First-principles data

GGA-PBE gives rhombohedral LiCrVF6 in R3 a calculated least direct gap of 0.40 eV.

HSE predicts that orthorhombic Ba4Lu2Ti2O11 in Fmm2 has a magnetic moment of 0.0 μB/atom.

r²SCAN predicts that tetragonal RbB5C in I4/mmm has a magnetic moment of 0.0 μB/atom.

r²SCAN gives orthorhombic K2SO4 a magnetic moment of 0.0 μB/atom.

In the lab, Ca2MgSi2O7 (P-421m) shows a volume of 12.81 Å³/atom (300 K, diffraction). HSE gives monoclinic Ca2MgSi2O7 in C2/c a volume of 13 Å³/atom.

r²SCAN gives orthorhombic ScNiIn2 in Cmcm (without spin polarization) a shear modulus of 44 GPa and a Young's modulus of 116 GPa.

r²SCAN gives rhombohedral Ag3SeF in R3 a volume of 20 Å³/atom.

a learned potential, quasi-harmonic to first order, on a structure that the potential relaxed and DFT didn't gives monoclinic Na2CrF4 in P21/c a mean linear thermal expansion at 300 K by a learned potential of 30.4 10⁻⁶/K, a mean Grüneisen parameter at 300 K by a learned potential of 1.53 and a thermal pressure coefficient at 300 K by a learned potential of 4.42 MPa/K.